Simulation summary

formula & space group & system & theory & remark & result & experiment \\
\hline
AgAuBr₂ & P3m1 & - & PET-OMat-S+D3(BJ) (machine-learned potential) & - & cell volume per atom 26.3 Å3/atom & - \\
C3Si & P-4m2 & +2% biaxial strain in the (001) plane, other dimensions held & PET-OMAD-S (machine-learned potential) & - & strain energy Es 11.96 meV atom⁻¹; average in-plane normal stress (+ tensile, − compressive) 11.60 GPa & - \\
BaAl₂ZrO₆ & P4/mmm & - & MACE-MPA-0+D3(BJ) (machine-learned potential) & - & lowest optical-branch frequency at the BZ center (negative for an imaginary mode) -213.5 cm⁻¹ & - \\
Na₂TaNbO₆ & R3̄ & - & DFT (PBEsol) & doubtful & electron band mass 0.46 m0 & - \\
fcc nickel hydride & - & - & DFT (r2SCAN) & - & cell volume per atom 6.3 Å3/atom & - \\
CdMnSe₂ & P3m1 & - & DFT (r2SCAN) & not the ground state & calculated VBM–CBM gap 0.74 eV & - \\
2H-tungsten diselenide & P6₃/mmc & - & DFT-LDA & - & cell volume per atom 19.5 Å3/atom & volume = 20.26 Å³/atom (diffraction) \\
In₄Se₃S & P3m1 & - & PET-OMat-S+D3(BJ) (machine-learned potential) & - & bulk elastic modulus 27 GPa & - \\